Computed values

crystal	symmetry	system	method	remark	result	expt.
IrMn3Hf2	R-3m	-2% biaxial strain in the (11-20) plane	DFT-r2SCAN	not the ground state	DOS within ~0.2 eV of E_F 0.707 states/eV per atom; spin polarisation near the Fermi level 3.36 %; largest single-site spin moment (m_max) 3.083 μB; E_strained − E_unstrained 12.93 meV/atom; mean in-plane stress σ_∥ (positive = tensile) -6.063 GPa	-
ordered chalcopyrite SnZnP2	-	-3% uniaxial strain along [110]	DFT-PBEsol	without LO-TO splitting	ω_max(Γ) 357 cm⁻¹	-
CaKSb	P63/mmc	-	PET-OMAD-S (machine-learned potential)	-	lowest Γ-point phonon frequency excluding acoustic modes (imaginary reported as negative) 76.03 cm⁻¹; direction-averaged lattice contribution to the thermal conductivity at room temperature 1.765 W m-1 K-1; basal-plane (⊥ c) lattice thermal conductivity at room temperature 1.866 W m-1 K-1; c-axis κ_lat at room temperature 1.564 W m-1 K-1; lattice thermal conductivity (κ_xx + κ_yy + κ_zz)/3 at room temperature with one isotope per element 1.775 W m-1 K-1	-
AlGa2La2As5	I-4m2	-	DFT-PBEsol	-	lowest Γ-point phonon frequency excluding acoustic modes (imaginary reported as negative) -37.96 cm⁻¹	-
Pt3Mo	Pmmn	-0.8% biaxial strain in the (100) plane	DFT-r2SCAN	-	maximum distance from Pt to its first-shell neighbors 2.821 Å; ε_zz (z normal to the (100) plane) 0.656 %	-
MoPt2-type Pt2W	-	at 4 GPa	rev-vdW-DF2	without LO-TO splitting	ω_max(Γ) 194 cm⁻¹	-
Ag2PdMg4	R-3m	-	SevenNet-0 (machine-learned potential)	-	G_H 17.81 GPa; Hill-averaged Young's modulus 48.06 GPa; single-crystal elastic constant C11 85.15 GPa; single-crystal elastic constant C12 48.47 GPa; single-crystal elastic constant C13 33.02 GPa; single-crystal elastic constant C33 80.38 GPa	-
ordered Mg0.5Zn0.5O	P4/nmm	+1.5% uniaxial strain along [100]	DFT-r2SCAN	-	E_strained − E_unstrained 1.689 meV/atom; uniaxial stress (+ tensile, − compressive) 3.855 GPa	-
Al2Ag2Se3Te	C2	-	DFT-r2SCAN	-	formation energy per atom -0.66 eV atom⁻¹	-
RuFe2V5	Cmmm	-	DFT-r2SCAN	doubtful	net magnetization 0.21 Bohr magnetons per atom	-
MnNbTe4	P2/m	on the lattice of IrMnTe4	r²SCAN+SOC	-	DOS within ~0.2 eV of E_F 0.389 states/eV per atom; largest single-site spin moment (m_max) 3.764 μB; largest absolute orbital contribution to an atom's magnetic moment 0.047 μB	-
Cu2GeSSe2	Cmc21	-1.2% biaxial strain in the (010) plane	DFT-HSE06	-	calculated electronic band gap 1.23 eV	-
ZnCdSeTe	P3m1	-	SCAN+rVV10	-	calculated direct band gap 0.545 eV	-
AlCu2Ti	Fm-3m	+0.8% biaxial strain in the (001) plane	DFT (LDA)	without LO-TO splitting	ω_max(Γ) 303 cm⁻¹	-
In6CuCo2Pd3	R-3	-	DFT-PBEsol	-	single-crystal elastic constant C33 162.1 GPa; single-crystal elastic constant C44 54.42 GPa; ν_VRH 0.410	-
Ba2AlTaO6	Fm-3m	-	WC	doubtful: it includes the strain energy of another functional's geometry	formation energy per atom -3.10 eV atom⁻¹	-
BiAgCs2Br6 double perovskite	-	-	LAK	-	V/N 37.6 Å³/atom	-
cubic Al3Zr	-	at 12 GPa	DFT-HSE06	-	V/N 15.6 Å³/atom	Al3Zr (I4/mmm) at ambient pressure: volume 17.26 Å³/atom (diffraction)
CdHg4Te5	R3m	-	Stillinger-Weber (force field)	-	single-crystal elastic constant C44 13.89 GPa; ν_VRH 0.338; longitudinal acoustic velocity (polycrystalline average) 2.870 km s⁻¹; polycrystalline shear wave velocity 1.422 km s⁻¹; θ_D^el 147.0 K	-
Cd2SrP2	P-3m1	on the lattice of CaCd2P2	DSH	-	calculated direct band gap 1.672 eV	Cd2SrP2 (P-3m1): band gap 1.29 eV (a direct gap, at 298 K, by photoluminescence, on a powder)
ZnHgMgSSe2	Cc	-	DFT-PBEsol	doubtful	static k value 11.8	-
ZnRhZrMg	F-43m	-	DFT (LDA)	without LO-TO splitting	ω_max(Γ) 278 cm⁻¹	-
LaCo2GeP	I4mm	-	MACE-MPA-0 (machine-learned potential)	-	single-crystal elastic constant C44 84.61 GPa; ν_VRH 0.262; longitudinal acoustic velocity (polycrystalline average) 5.133 km s⁻¹; polycrystalline shear wave velocity 2.915 km s⁻¹; θ_D^el 382.1 K	-
HgZnGe2O6	R3	-	DFT (LDA)	-	calculated direct band gap 0.607 eV	-